La2CoPd3Ge4 [P4mm], Sr substituting for La (18-fold site), 1 in 8 | MACE-MPA-0 (machine-learned potential) | substitution energy: 1.03 eV
Ag₂Au₈Cr [P1̄, No. 2], (0 0 1) face, t_film = 7.6 Å | DFT (PBEsol) (remark: not the ground state) | surface energy: 1.29 J m⁻²
InSc₂N₃ [P4/nmm, No. 129], (1 0 0) face, t_film = 8.0 Å | MS-B86bl | vacuum work function: 3.35 eV
MoWTaP₃ [P6̄m2, No. 187], Ag(Mo), substitution level 1/6 | PBEsol+DMFT | largest screened d-shell local moment in the paramagnetic phase: 0.140 Bohr magnetons | maximum equal-time d-shell moment: 1.764 Bohr magnetons
ordered Ga₀.₈Al₀.₂As₀.₈Sb₀.₂ [R3m, No. 160], (112̄0) face, t_film = 4.1 Å | DFT-LDA | CBM depth below vacuum: 3.79 eV
ZrHf2Se3S3 [Cm] | rev-vdW-DF2 | cell volume per atom: 23.6 Å3/atom
PtCs₃O₄ [I4/mmm, No. 139], N(O), substitution level 1/16 | r2SCAN meta-GGA | substitution energy: 3.26 eV
V₃BaO₈ [P2₁/m, No. 11], Mn(V) (site 1 of 3), substitution level 1/12 | HSE06 hybrid DFT (remark: doubtful) | calculated maximum bandgap in the neighbourhood of the Fermi energy: 1.018 eV
In₅NiPd₆ [Immm, No. 71], (0 0 1) face, t_film = 6.5 Å | HSE06 hybrid DFT | calculated Eg: 0.00 eV
ordered GaTe₀.₅S₀.₅, Si(Ga) (next to 1 Ga, 1 S and 2 Te) in a sheet, substitution level 1/16 | PET-MAD-S 1.6+D3(BJ) (machine-learned potential) | substitution energy: 1.27 eV
Al₃RuHf₂ [R3̄m, No. 166] | LAK | DOS near EF (about ±0.4 eV): 0.668 states/eV per atom
lithium triniobate [Cm, No. 8], Pb(Li), substitution level 1/4 | r2SCAN+rVV10 (remark: doubtful: the moment doesn't fit the electron count, so bands are partly filled on this k-mesh) | net magnetic moment of the simulation cell (spin only): 0.695 Bohr magnetons | largest atomic spin magnetic moment: 0.109 Bohr magnetons
CoZr₂ [I4/mcm, No. 140], Ti(Zr), substitution level 1/16 | r2SCAN meta-GGA | DOS near EF (about ±0.4 eV): 1.043 states/eV per atom
Sn₄TiS₉Se [Cm, No. 8], nanosheet, 1 layer thick | r2SCAN+D3(BJ) | ⟨dNN⟩: 2.533 Å | separation of the outermost nuclei along the surface normal: 2.985 Å | lattice constant a: 3.629 Å | unit-cell parameter b: 31.56 Å
C40 chromium disilicide, Cl(Si), substitution level 1/18 | r2SCAN meta-GGA | substitution energy: 4.54 eV
Ti2Nb5Mo [I4/mmm], (100) surface, 6.8 Å film | DFT (PBEsol) | DOS near EF (about ±0.2 eV): 1.361 states/eV per atom
Al₇AgCa₂ [P4mm, No. 99], Li(Ag), substitution level 1/4 | r2SCAN+SOC | DOS near EF (about ±0.4 eV): 0.232 states/eV per atom
BiBaLiCl₆ [P312, No. 149] | DFT (PBEsol) | c44: 12.82 GPa | VRH Poisson's ratio: 0.344 | vL (polycrystal): 3.149 km s⁻¹ | aggregate shear-wave velocity VS: 1.535 km s⁻¹ | Debye temperature from elastic constants: 166.9 K
Ga₆Sr [P4/mmm, No. 123], Si(Ga) (3-fold site), substitution level 1/24 | DFT (PBEsol) | DOS near EF (about ±0.4 eV): 0.290 states/eV per atom
Al₆CoGe₂ [P6̄2m, No. 189], (101̄0) face, t_film = 11.5 Å | DFT (PBEsol) | vacuum work function: 4.10 eV
chromium thiophosphate [C2/m, No. 12] | vdW-DF-C09 | largest atomic spin magnetic moment: 2.943 Bohr magnetons; vs experimental value: ordered moment = 2.8 μB (for Cr, 3 K, neutron powder diffraction)
Ir₆MnTi₅ [P2/m, No. 10], vanadium substitutional on titanium (next to 8 Ir and 4 Ti), substitution level 1/10 | r2SCAN+rVV10 (remark: not the ground state; doubtful: it includes the strain energy of another functional's geometry) | substitution energy: 0.75 eV
BiInNi₂ [P6̄m2, No. 187], Sn(Bi) (site 1 of 2), substitution level 1/9 | SevenNet-l3i5 (machine-learned potential) | substitution energy: -0.84 eV
ordered Hf₀.₅Ti₀.₅Si₂ [Pmma, No. 51], neutral Hᵢ, 48-atom cell, μi = μi(pure element) | PET-MAD-S 1.6 (machine-learned potential) | defect formation energy: 1.00 eV
W₄Ti₄C₅ [R3m, No. 160], P(C) (site 2 of 3), substitution level 1/10 | DFT-LDA | DOS near EF (about ±0.4 eV): 0.472 states/eV per atom
ordered Sr₀.₅Ca₀.₅Ni₂Sn [P6̄m2, No. 187] | HSE06 hybrid DFT | DOS near EF (about ±0.4 eV): 0.437 states/eV per atom | G_VRH: 31.38 GPa | E_Hill: 81.45 GPa | c11: 167.7 GPa | c12: 78.81 GPa | c13: 20.91 GPa
MoTiNb₂C₄ [I4̄m2, No. 119], Fe(Mo), substitution level 1/4 | r2SCAN meta-GGA | substitution energy: 1.69 eV
scandium(III) sulfide [Fddd, No. 70] | r2SCAN+rVV10 | E_form: -2.30 eV atom⁻¹; vs experimental value: formation enthalpy = -1171.5 kJ/mol (298 K)
Al₆CoRh₂Ru₃ [Immm, No. 71], (0 0 1) face, t_film = 18.8 Å | DFT-LDA | vacuum work function: 4.99 eV
SnZn2Sb2 [I4cm], (100) surface, 12.5 Å film | DFT (PBEsol) | vacuum work function: 4.86 eV
MnFr₂Cl₄ [I4/mmm, No. 139], neutral V(Cl) (next to 1 Mn), simulation box of 28 atoms | r2SCAN meta-GGA | net magnetic moment of the simulation cell (spin only): 1 Bohr magnetons | largest atomic spin magnetic moment: 4.537 Bohr magnetons
CsO₄Br [I4₁/amd, No. 141], (0 0 1) face, t_film = 18.5 Å | r2SCAN+D3(BJ) | CBM depth below vacuum: 3.38 eV